Relaxed structures from a DFT study of Er on Ge's site in Ge (Fd-3m); Er relaxed off the site

They can include metastable forms, forms that only their symmetry keeps from distorting, and reference structures, such as a clean host or a free molecule. Many lattices were held, and may come from another functional.

A supercell with the defect (1 Er and 63 Ge atoms, charge +1), relaxed in r2SCAN:
64
Lattice="0 0 11.3609 0 -11.3609 0 11.3609 0 0" pbc="T T T"
Ge 9.103 -7.684 0.573
Ge 3.675 -2.257 0.574
Ge 6.388 -10.652 0.702
Ge 3.541 -7.82 0.661
Ge 0.708 -4.971 0.702
Ge 6.39 -4.97 0.678
Ge 9.24 -2.12 0.659
Er 0.711 -10.646 1.532
Ge 4.973 -9.216 2.1
Ge 2.144 -6.387 2.099
Ge 7.767 -6.347 2.137
Ge 5.012 -3.594 2.137
Ge 10.633 -3.554 2.099
Ge 7.805 -0.727 2.098
Ge 10.246 -8.826 2.331
Ge 2.531 -1.11 2.327
Ge 6.387 -7.817 3.544
Ge 3.542 -4.973 3.544
Ge 9.237 -4.968 3.545
Ge 6.392 -2.124 3.545
Ge 3.61 -10.656 3.568
Ge 9.171 -10.648 3.565
Ge 0.705 -7.751 3.567
Ge 0.714 -2.19 3.565
Ge 2.101 -9.26 4.958
Ge 7.78 -9.211 5.022
Ge 4.967 -6.393 4.962
Ge 10.631 -6.358 5.024
Ge 2.15 -3.581 5.023
Ge 7.812 -3.548 4.962
Ge 5.002 -0.73 5.024
Ge 10.678 -0.683 4.957
Ge 0.708 -10.652 6.418
Ge 6.391 -10.65 6.442
Ge 3.54 -7.821 6.361
Ge 9.24 -7.819 6.418
Ge 0.71 -4.969 6.441
Ge 6.389 -4.971 6.377
Ge 3.541 -2.121 6.419
Ge 9.239 -2.121 6.361
Ge 4.93 -9.237 7.817
Ge 10.655 -9.235 7.847
Ge 2.125 -6.43 7.816
Ge 7.803 -6.385 7.808
Ge 4.976 -3.557 7.809
Ge 10.655 -3.51 7.817
Ge 2.125 -0.706 7.848
Ge 7.85 -0.706 7.818
Ge 6.364 -7.808 9.203
Ge 3.553 -4.995 9.203
Ge 9.226 -4.946 9.202
Ge 6.415 -2.134 9.203
Ge 9.276 -10.687 9.272
Ge 3.504 -10.615 9.272
Ge 0.746 -7.855 9.271
Ge 0.673 -2.084 9.273
Ge 7.778 -9.254 10.6
Ge 4.972 -6.389 10.645
Ge 10.672 -6.359 10.598
Ge 2.107 -3.582 10.599
Ge 7.81 -3.551 10.644
Ge 5.001 -0.689 10.599
Ge 2.04 -9.319 10.779
Ge 10.742 -0.617 10.782

A supercell with the defect (1 Er and 215 Ge atoms, charge +1), relaxed in r2SCAN:
216
Lattice="0 0 17.0413 0 -17.0413 0 17.0413 0 0" pbc="T T T"
Er 1.528 -16.341 0.705
Ge 6.4 -16.333 0.714
Ge 12.087 -16.333 0.713
Ge 9.235 -13.494 0.719
Ge 14.949 -13.532 0.747
Ge 3.549 -13.43 0.709
Ge 12.078 -10.664 0.717
Ge 0.702 -10.638 0.712
Ge 6.409 -10.629 0.721
Ge 3.55 -7.811 0.716
Ge 9.246 -7.813 0.714
Ge 14.899 -7.81 0.715
Ge 0.702 -4.983 0.718
Ge 6.409 -4.995 0.708
Ge 12.078 -4.961 0.71
Ge 3.554 -2.192 0.726
Ge 9.234 -2.13 0.711
Ge 14.949 -2.091 0.685
Ge 16.459 -15.007 2.038
Ge 4.947 -14.934 2.113
Ge 10.66 -14.914 2.133
Ge 7.8 -12.081 2.134
Ge 13.507 -12.086 2.126
Ge 4.968 -9.226 2.139
Ge 10.645 -9.249 2.133
Ge 16.315 -9.228 2.139
Ge 2.12 -6.401 2.138
Ge 7.824 -6.402 2.141
Ge 13.466 -6.403 2.136
Ge 16.286 -3.585 2.12
Ge 10.655 -3.545 2.134
Ge 7.819 -0.712 2.139
Ge 13.516 -0.705 2.133
Ge 2.093 -12.057 2.159
Ge 5.007 -3.593 2.157
Ge 2.298 -1.109 2.539
Ge 14.95 -16.299 3.513
Ge 0.653 -13.498 3.548
Ge 12.08 -2.122 3.546
Ge 3.549 -16.338 3.618
Ge 9.235 -16.328 3.553
Ge 6.36 -13.494 3.552
Ge 12.081 -13.496 3.551
Ge 9.224 -10.665 3.555
Ge 14.903 -10.656 3.557
Ge 3.544 -10.646 3.554
Ge 0.698 -7.815 3.557
Ge 6.394 -7.814 3.557
Ge 12.054 -7.825 3.555
Ge 3.54 -4.988 3.561
Ge 9.237 -4.97 3.553
Ge 14.881 -4.992 3.56
Ge 6.399 -2.132 3.557
Ge 0.58 -2.28 3.709
Ge 2.092 -14.887 4.99
Ge 7.8 -14.913 4.965
Ge 13.507 -14.92 4.96
Ge 4.953 -12.068 4.979
Ge 10.651 -12.078 4.969
Ge 16.325 -12.059 4.988
Ge 2.119 -9.229 4.978
Ge 7.809 -9.237 4.976
Ge 13.478 -9.236 4.974
Ge 4.973 -6.398 4.981
Ge 10.645 -6.395 4.978
Ge 16.313 -6.402 4.98
Ge 7.818 -3.556 4.982
Ge 13.477 -3.551 4.978
Ge 5.004 -0.732 5.018
Ge 10.655 -0.709 4.972
Ge 16.284 -0.688 5.011
Ge 2.135 -3.628 5.056
Ge 0.702 -16.334 6.409
Ge 6.409 -16.325 6.417
Ge 12.078 -16.33 6.382
Ge 3.544 -13.493 6.401
Ge 9.223 -13.492 6.382
Ge 14.903 -13.49 6.391
Ge 6.387 -10.656 6.391
Ge 12.061 -10.655 6.392
Ge 0.703 -10.647 6.4
Ge 3.544 -7.816 6.396
Ge 9.223 -7.814 6.395
Ge 14.894 -7.82 6.397
Ge 0.681 -5.021 6.444
Ge 6.388 -4.972 6.396
Ge 12.062 -4.974 6.397
Ge 3.54 -2.136 6.414
Ge 9.236 -2.129 6.394
Ge 14.882 -2.135 6.414
Ge 4.968 -14.908 7.821
Ge 10.646 -14.914 7.797
Ge 16.315 -14.908 7.819
Ge 2.119 -12.068 7.818
Ge 7.809 -12.072 7.81
Ge 13.478 -12.073 7.811
Ge 4.967 -9.234 7.813
Ge 10.644 -9.232 7.815
Ge 16.32 -9.232 7.815
Ge 2.134 -6.41 7.84
Ge 7.805 -6.393 7.819
Ge 13.482 -6.392 7.818
Ge 4.975 -3.554 7.826
Ge 10.644 -3.554 7.82
Ge 16.315 -3.552 7.828
Ge 2.12 -0.709 7.828
Ge 7.822 -0.718 7.828
Ge 13.468 -0.708 7.828
Ge 3.55 -16.331 9.236
Ge 9.246 -16.333 9.233
Ge 14.898 -16.332 9.236
Ge 0.697 -13.489 9.232
Ge 6.394 -13.49 9.232
Ge 12.053 -13.491 9.221
Ge 3.544 -10.651 9.231
Ge 9.223 -10.651 9.233
Ge 14.894 -10.65 9.227
Ge 0.689 -7.813 9.234
Ge 6.38 -7.812 9.235
Ge 12.06 -7.811 9.236
Ge 3.546 -4.97 9.242
Ge 9.222 -4.972 9.237
Ge 14.895 -4.973 9.243
Ge 0.699 -2.133 9.239
Ge 6.392 -2.132 9.24
Ge 12.055 -2.133 9.245
Ge 2.12 -14.909 10.645
Ge 7.824 -14.906 10.644
Ge 13.466 -14.91 10.643
Ge 4.973 -12.066 10.648
Ge 16.313 -12.066 10.645
Ge 2.134 -9.207 10.637
Ge 10.644 -12.068 10.652
Ge 7.804 -9.229 10.654
Ge 13.481 -9.228 10.655
Ge 4.968 -6.387 10.661
Ge 10.643 -6.389 10.658
Ge 16.321 -6.391 10.656
Ge 2.12 -3.549 10.658
Ge 7.808 -3.55 10.663
Ge 13.479 -3.548 10.662
Ge 4.967 -0.711 10.654
Ge 10.646 -0.71 10.673
Ge 16.316 -0.711 10.656
Ge 0.681 -10.603 12.026
Ge 0.702 -16.328 12.063
Ge 6.41 -16.339 12.051
Ge 12.077 -16.336 12.085
Ge 3.54 -13.486 12.058
Ge 9.237 -13.494 12.076
Ge 14.88 -13.487 12.054
Ge 6.387 -10.651 12.076
Ge 12.061 -10.649 12.072
Ge 3.545 -7.805 12.077
Ge 9.221 -7.809 12.075
Ge 14.895 -7.804 12.074
Ge 0.704 -4.979 12.067
Ge 6.386 -4.968 12.079
Ge 12.06 -4.969 12.078
Ge 3.543 -2.127 12.072
Ge 9.223 -2.132 12.086
Ge 14.903 -2.133 12.079
Ge 2.135 -11.99 13.418
Ge 5.007 -14.889 13.453
Ge 10.655 -14.913 13.501
Ge 16.285 -14.927 13.461
Ge 7.818 -12.065 13.491
Ge 13.477 -12.068 13.495
Ge 4.975 -9.221 13.493
Ge 10.643 -9.226 13.493
Ge 16.315 -9.219 13.494
Ge 2.12 -6.389 13.498
Ge 7.808 -6.383 13.497
Ge 13.479 -6.384 13.5
Ge 4.951 -3.552 13.495
Ge 16.326 -3.565 13.481
Ge 10.651 -3.543 13.503
Ge 2.094 -0.727 13.488
Ge 7.8 -0.707 13.506
Ge 13.506 -0.703 13.514
Ge 0.579 -13.337 14.765
Ge 3.554 -16.32 14.854
Ge 9.234 -16.336 14.917
Ge 6.399 -13.489 14.914
Ge 12.079 -13.5 14.923
Ge 9.236 -10.653 14.918
Ge 3.54 -10.632 14.911
Ge 14.882 -10.632 14.912
Ge 0.698 -7.807 14.914
Ge 6.393 -7.806 14.915
Ge 12.054 -7.801 14.914
Ge 3.543 -4.974 14.92
Ge 9.223 -4.96 14.915
Ge 14.903 -4.967 14.913
Ge 0.651 -2.128 14.918
Ge 6.363 -2.131 14.916
Ge 12.077 -2.127 14.919
Ge 14.948 -16.361 14.955
Ge 2.299 -14.507 15.936
Ge 7.819 -14.908 16.335
Ge 13.516 -14.913 16.341
Ge 10.655 -12.075 16.338
Ge 5.004 -12.029 16.315
Ge 2.12 -9.218 16.337
Ge 7.822 -9.218 16.329
Ge 13.468 -9.217 16.339
Ge 4.966 -6.393 16.336
Ge 10.646 -6.373 16.337
Ge 16.316 -6.39 16.336
Ge 2.093 -3.559 16.319
Ge 7.8 -3.541 16.34
Ge 13.507 -3.532 16.344
Ge 10.657 -0.706 16.341
Ge 16.284 -12.035 16.358
Ge 4.949 -0.689 16.358
Ge 16.452 -0.623 16.423

A supercell with the defect (1 Er and 63 Ge atoms, charge +1), relaxed in HSE06 with r2SCAN's correction to the forces for the k-mesh:
64
Lattice="0 0 11.3504 0 -11.3504 0 11.3504 0 0" pbc="T T T"
Ge 9.096 -7.678 0.57
Ge 3.675 -2.258 0.554
Ge 6.386 -10.642 0.7
Ge 3.535 -7.812 0.654
Ge 0.709 -4.968 0.701
Ge 6.39 -4.97 0.676
Ge 9.232 -2.116 0.653
Er 0.752 -10.677 1.559
Ge 4.968 -9.201 2.091
Ge 2.142 -6.38 2.097
Ge 7.764 -6.345 2.135
Ge 5.007 -3.588 2.127
Ge 10.619 -3.549 2.091
Ge 7.8 -0.724 2.096
Ge 10.269 -8.849 2.284
Ge 2.576 -1.157 2.375
Ge 6.382 -7.811 3.538
Ge 3.542 -4.967 3.535
Ge 9.23 -4.963 3.539
Ge 6.387 -2.123 3.535
Ge 3.609 -10.632 3.569
Ge 9.164 -10.631 3.553
Ge 0.7 -7.744 3.555
Ge 0.699 -2.189 3.567
Ge 2.089 -9.242 4.956
Ge 7.772 -9.198 5.014
Ge 4.962 -6.382 4.953
Ge 10.619 -6.35 5.016
Ge 2.148 -3.576 5.015
Ge 7.801 -3.543 4.954
Ge 4.999 -0.728 5.017
Ge 10.66 -0.67 4.956
Ge 0.707 -10.639 6.414
Ge 6.392 -10.639 6.435
Ge 3.539 -7.81 6.352
Ge 9.231 -7.81 6.41
Ge 0.71 -4.969 6.435
Ge 6.385 -4.967 6.368
Ge 3.538 -2.117 6.41
Ge 9.229 -2.12 6.352
Ge 4.924 -9.225 7.805
Ge 10.641 -9.221 7.842
Ge 2.123 -6.425 7.813
Ge 7.794 -6.376 7.8
Ge 4.969 -3.55 7.797
Ge 10.643 -3.505 7.806
Ge 2.122 -0.703 7.84
Ge 7.846 -0.703 7.814
Ge 6.36 -7.801 9.191
Ge 3.553 -4.99 9.193
Ge 9.219 -4.942 9.19
Ge 6.41 -2.134 9.192
Ge 9.274 -10.677 9.269
Ge 3.502 -10.601 9.259
Ge 0.746 -7.852 9.267
Ge 0.67 -2.082 9.26
Ge 7.769 -9.243 10.589
Ge 4.967 -6.382 10.634
Ge 10.66 -6.351 10.588
Ge 2.097 -3.58 10.584
Ge 7.801 -3.547 10.634
Ge 4.998 -0.68 10.583
Ge 2.034 -9.32 10.776
Ge 10.742 -0.613 10.78

A supercell with the defect (1 Er and 63 Ge atoms, charge +1), relaxed in HSE06 with r2SCAN's correction to the forces for the k-mesh:
64
Lattice="0 0 11.3504 0 -11.3504 0 11.3504 0 0" pbc="T T T"
Ge 9.097 -7.678 0.56
Ge 3.674 -2.255 0.56
Ge 6.385 -10.642 0.699
Ge 3.537 -7.815 0.651
Ge 0.71 -4.967 0.699
Ge 6.385 -4.967 0.675
Ge 9.234 -2.119 0.651
Er 0.71 -10.642 1.576
Ge 4.968 -9.202 2.092
Ge 2.146 -6.38 2.092
Ge 7.763 -6.345 2.128
Ge 5.004 -3.585 2.128
Ge 10.621 -3.55 2.092
Ge 7.799 -0.728 2.092
Ge 10.225 -8.807 2.339
Ge 2.542 -1.123 2.339
Ge 6.384 -7.81 3.535
Ge 3.542 -4.968 3.535
Ge 9.229 -4.965 3.535
Ge 6.387 -2.123 3.535
Ge 3.611 -10.64 3.562
Ge 9.16 -10.644 3.562
Ge 0.712 -7.741 3.562
Ge 0.708 -2.192 3.562
Ge 2.098 -9.25 4.956
Ge 7.77 -9.2 5.016
Ge 4.965 -6.384 4.952
Ge 10.619 -6.351 5.016
Ge 2.149 -3.579 5.016
Ge 7.803 -3.546 4.952
Ge 4.997 -0.73 5.016
Ge 10.669 -0.68 4.956
Ge 0.71 -10.642 6.414
Ge 6.385 -10.642 6.436
Ge 3.541 -7.811 6.35
Ge 9.232 -7.813 6.409
Ge 0.71 -4.967 6.436
Ge 6.385 -4.967 6.367
Ge 3.539 -2.12 6.409
Ge 9.23 -2.122 6.35
Ge 4.922 -9.225 7.81
Ge 10.643 -9.225 7.841
Ge 2.123 -6.427 7.81
Ge 7.797 -6.378 7.798
Ge 4.971 -3.552 7.798
Ge 10.644 -3.503 7.81
Ge 2.124 -0.705 7.841
Ge 7.845 -0.704 7.81
Ge 6.361 -7.8 9.191
Ge 3.552 -4.991 9.191
Ge 9.219 -4.942 9.191
Ge 6.41 -2.133 9.191
Ge 9.273 -10.681 9.265
Ge 3.498 -10.602 9.265
Ge 0.75 -7.854 9.265
Ge 0.671 -2.079 9.265
Ge 7.77 -9.247 10.584
Ge 4.967 -6.382 10.632
Ge 10.666 -6.351 10.584
Ge 2.101 -3.579 10.584
Ge 7.801 -3.548 10.632
Ge 4.998 -0.683 10.584
Ge 2.027 -9.322 10.783
Ge 10.741 -0.608 10.783

A supercell with the defect (1 Er and 63 Ge atoms, charge +1), relaxed in PBEsol with r2SCAN's correction to the forces for the k-mesh:
64
Lattice="0 0 11.4023 0 -11.4023 0 11.4023 0 0" pbc="T T T"
Ge 9.385 -7.985 0.554
Ge 3.53 -7.922 0.642
Ge 9.312 -2.11 0.645
Ge 6.415 -10.72 0.716
Ge 0.717 -5.005 0.706
Ge 6.4 -5.006 0.674
Ge 3.597 -2.196 0.723
Er 0.499 -9.847 1.574
Ge 2.038 -0.743 1.923
Ge 7.899 -6.477 2.041
Ge 4.973 -9.29 2.118
Ge 2.179 -6.429 2.101
Ge 10.703 -3.55 2.108
Ge 7.838 -0.777 2.111
Ge 5.029 -3.593 2.159
Ge 9.795 -8.361 3.026
Ge 3.536 -10.826 3.445
Ge 9.364 -10.843 3.492
Ge 6.453 -7.907 3.527
Ge 9.272 -5.016 3.516
Ge 0.806 -2.216 3.514
Ge 3.592 -5.042 3.562
Ge 6.433 -2.174 3.583
Ge 0.795 -7.746 3.697
Ge 2.195 -9.357 4.964
Ge 7.864 -9.388 4.954
Ge 5.039 -6.468 4.964
Ge 2.165 -3.624 5.002
Ge 7.867 -3.607 4.995
Ge 4.967 -0.754 4.983
Ge 10.769 -0.809 4.976
Ge 10.7 -6.306 5.087
Ge 6.381 -10.773 6.423
Ge 0.716 -10.731 6.413
Ge 3.584 -7.894 6.383
Ge 9.251 -7.891 6.376
Ge 6.416 -5.031 6.411
Ge 3.543 -2.18 6.423
Ge 9.297 -2.186 6.41
Ge 0.715 -4.913 6.538
Ge 5.019 -9.274 7.831
Ge 10.687 -9.288 7.817
Ge 2.177 -6.436 7.794
Ge 7.86 -6.437 7.824
Ge 5.006 -3.58 7.825
Ge 7.866 -0.748 7.813
Ge 2.127 -0.745 7.861
Ge 10.715 -3.455 7.975
Ge 3.587 -10.737 9.249
Ge 0.76 -7.898 9.218
Ge 3.533 -4.997 9.242
Ge 6.428 -2.171 9.247
Ge 9.304 -10.774 9.264
Ge 6.42 -7.857 9.266
Ge 9.277 -5.016 9.255
Ge 0.654 -1.979 9.46
Ge 2.081 -9.415 10.645
Ge 7.829 -9.338 10.63
Ge 4.974 -6.408 10.648
Ge 10.759 -6.424 10.628
Ge 2.138 -3.553 10.683
Ge 7.87 -3.568 10.671
Ge 5.017 -0.751 10.684
Ge 10.817 -0.356 10.985

A supercell with the defect (1 Er and 63 Ge atoms, charge +1), relaxed in PBEsol with r2SCAN's correction to the forces for the k-mesh:
64
Lattice="0 0 11.4023 0 -11.4023 0 11.4023 0 0" pbc="T T T"
Ge 9.13 -7.705 0.518
Ge 3.7 -2.274 0.518
Ge 6.415 -10.691 0.698
Ge 3.539 -7.865 0.651
Ge 0.714 -4.989 0.698
Ge 6.415 -4.989 0.683
Ge 9.291 -2.114 0.651
Er 0.714 -10.691 1.714
Ge 4.99 -9.244 2.098
Ge 2.156 -6.41 2.098
Ge 7.808 -6.383 2.137
Ge 5.018 -3.593 2.137
Ge 10.669 -3.565 2.098
Ge 7.835 -0.731 2.098
Ge 10.24 -8.814 2.335
Ge 2.586 -1.161 2.335
Ge 6.421 -7.855 3.549
Ge 3.549 -4.983 3.549
Ge 9.28 -4.996 3.549
Ge 6.408 -2.124 3.549
Ge 3.627 -10.702 3.564
Ge 9.202 -10.679 3.564
Ge 0.702 -7.777 3.564
Ge 0.725 -2.202 3.564
Ge 2.099 -9.301 4.959
Ge 7.807 -9.248 5.049
Ge 4.989 -6.411 4.96
Ge 10.673 -6.381 5.049
Ge 2.152 -3.594 5.049
Ge 7.837 -3.564 4.96
Ge 5.019 -0.727 5.049
Ge 10.726 -0.674 4.959
Ge 0.714 -10.691 6.442
Ge 9.278 -7.853 6.443
Ge 3.554 -7.85 6.356
Ge 6.415 -4.989 6.387
Ge 3.552 -2.126 6.443
Ge 9.275 -2.129 6.356
Ge 6.415 -10.691 6.483
Ge 0.714 -4.989 6.483
Ge 4.926 -9.265 7.847
Ge 2.136 -6.475 7.847
Ge 7.83 -6.404 7.831
Ge 4.996 -3.571 7.831
Ge 10.69 -3.501 7.847
Ge 7.9 -0.71 7.847
Ge 10.695 -9.27 7.886
Ge 2.131 -0.705 7.886
Ge 6.381 -7.832 9.225
Ge 3.572 -5.023 9.225
Ge 9.258 -4.956 9.225
Ge 6.448 -2.146 9.225
Ge 9.339 -10.746 9.323
Ge 3.49 -10.636 9.323
Ge 0.769 -7.914 9.323
Ge 0.658 -2.065 9.323
Ge 7.799 -9.299 10.612
Ge 10.725 -6.374 10.612
Ge 2.101 -3.601 10.612
Ge 5.027 -0.676 10.612
Ge 4.986 -6.415 10.688
Ge 7.84 -3.56 10.688
Ge 1.987 -9.414 10.899
Ge 10.839 -0.561 10.899
